Simulation summary

Formula & Space group & Case & Functional & Remark & Result & experimental value \\
\hline
hexagonal YZrNi4Al2 & P-6m2, #187 & - & DFT-r2SCAN & - & heat of formation -0.6 eV atom⁻¹ & - \\
Na8Se3O & Pm-3m & - & DFT (LDA) & doubtful & hole conductivity effective mass (directional harmonic mean) 1.262 m_0 & - \\
monoclinic KPS & P2_1/m, #11 & - & DFT-HSE06 & - & calculated band gap 1.1 eV & - \\
tetragonal Cs2HfBr5I & I4mm, #107 & uniaxial strain ε = +2% along [110] & DFT-PBEsol & - & minimum optical phonon frequency ω_min at the Γ point (imaginary modes negative) 17.77 cm-1; ⟨ε_∞⟩ 3.627; directionally averaged long-wavelength refractive index 1.905 & - \\
monoclinic Zr4CuPd3Al4 & P2/m, #10 & - & DFT-HSE06 & - & calculated band gap 0.0 eV & - \\
tetragonal YCuAu2 & I4/mmm, #139 & - & DFT-PBEsol & - & minimum optical phonon frequency ω_min at the Γ point (imaginary modes negative) 70.07 cm-1 & - \\
monoclinic In2C3N6 & C2/m, #12 & in the Y2C3N6 lattice & DFT-HSE06 & - & calculated band gap 1.3 eV & - \\
ScAlN2 & C2/m & - & DFT-r2SCAN & - & shortest center-to-vertex distance in the Sc coordination polyhedron 2.135 angstrom; d_max from Sc to its first coordination shell 2.268 angstrom & - \\
Mn3Co4Ge & I4/mmm & -0.8% biaxial strain in the (100) plane & DFT-HSE06 & - & total magnetic moment per atom 2.2 μB/atom & - \\
rhombohedral Ba3Sb2O8 & R-3m, #166 & - & DFT-r2SCAN & - & cell volume per atom 18 Å^3/atom & - \\
monoclinic BaSrN6Cl2 & Pm, #6 & - & LAK & doubtful & hole conductivity effective mass (directional harmonic mean) 6.614 m_0 & - \\
monoclinic Ag2HgSnS3Se & Cm, #8 & uniaxial strain ε = +1% along [010] & DFT-r2SCAN & - & E_strained − E_unstrained 0.324 meV/atom; uniaxial stress σ (positive in tension) 0.411 GPa & - \\
triclinic LiCuGa2SeS3 & P1, #1 & - & DFT-PBEsol & - & B_0 62 GPa & - \\
tetragonal VRh3Ga2 & P4/mmm, #123 & - & PET-OMat-S (machine-learned potential) & - & heat of formation -0.6 eV atom⁻¹ & - \\
monoclinic In2GaP2Sb & Cm, #8 & - & PET-OMat-S (machine-learned potential) & - & Debye temperature (elastic) 265.5 K & - \\
YP5 & P21/m & +0.8% uniaxial strain along [010] & r2SCAN+D3(BJ)-ATM & - & cell volume per atom 20 Å^3/atom & - \\
triclinic InAsSSe3 & P1, #1 & - & optB88-vdW & - & cell volume per atom 29 Å^3/atom & - \\
sodalite-type Mg4P6N12S & - & - & DFT (LDA) & - & cell volume per atom 12 Å^3/atom & volume 12.37 Å³/atom (diffraction) \\
rhombohedral BaPdLiGa & R3m, #160 & - & PET-OMat-S (machine-learned potential) & without LO-TO splitting & top zone-centre optical mode 350 cm-1 & - \\
Cs2MgBrClI2 & Immm & - & r2SCAN+D4 & - & ε(0) 8 & - \\
tetragonal ZrAsP & P4/nmm, #129 & - & DFT-PBEsol & - & C33 255.8 GPa; C44 31.48 GPa; intraband plasma frequency ω_p (isotropic average) 4.804 eV; intraband plasma energy for polarisation parallel to the basal plane 5.620 eV; free-carrier plasma energy in the c direction 2.466 eV; ρ_0λ averaged over transport directions 14.19 10⁻¹⁶ Ω m² & - \\
rhombohedral La2AlInO6 & R-3, #148 & - & DFT-HSE06 & doubtful: it includes the strain energy of another functional's geometry & mixing energy relative to LaAlO3 and LaInO3 in the R-3c structure 26.35 meV/atom & - \\
CuAlGaS3Br & Cm & - & PET-MAD-S 1.6 (machine-learned potential) & - & B_0 46 GPa & - \\
ScNaF4 & P4/mmm & - & DFT-r2SCAN & without LO-TO splitting & top zone-centre optical mode 466 cm-1 & - \\